- MnFe2Pd3 [P4/mmm, No. 123], on the lattice of MnFe2Co3: PET-OMat-S (machine-learned potential) (remark: without LO-TO splitting) top optical phonon 283 cm-1
- InAl4N5 [R-3m, No. 166], at 8 GPa: r2SCAN meta-GGA lattice constant a 2.912 Å, lattice constant c 36.06 Å, density 5.507 g/cm³, mean distance to the nearest neighbour 2.044 Å, shortest distance from N to its first shell of neighbours 2.008 Å, longest distance from N to its first shell of neighbours 2.232 Å
- Pd3In [Pm-3m], -1.6% uniaxial strain along [110]: HSE06 hybrid DFT (remark: without LO-TO splitting) top optical phonon 199 cm-1
- LaScO3 [P-6m2]: r2SCAN meta-GGA mean electronic relative permittivity 3.676, long-wavelength refractive index (mean over directions) 1.917; vs expt.: LaScO3 (Pnma): refractive index 2.15 (film, ellipsometry at 400 nm)
- HfPt6Ga [P4/mmm]: LAK density of states within about 0.2 eV of the Fermi level 0.504 states/eV per atom
- GeSbTe3 [R-3, No. 148]: rVV10 computed band gap 0.00 eV
- Sn2Ge3 [Imm2, No. 44]: GFN1-xTB (tight binding) volume 27.4 Å³/atom
- Au3Ge [Pm-3m, No. 221]: LDA (VWN) density of states within about 0.2 eV of the Fermi level 0.296 states/eV per atom
- Mg5S3Te2 [Imm2, No. 44]: PBEsol+D3(BJ) mean electron mass 0.21 m_e
- MgY2Al7 [P-4m2, No. 115]: PET-OMat-S (machine-learned potential) lowest optical phonon at the zone centre (negative if imaginary) 46.10 cm⁻¹
- K2NiF6 [Fm-3m, No. 225]: HSE06 hybrid DFT computed smallest direct gap 4.363 eV
- Zr3Rh2PdAl3 [P-62m, No. 189]: SevenNet-l3i5 (machine-learned potential) (remark: without LO-TO splitting) top optical phonon 300 cm-1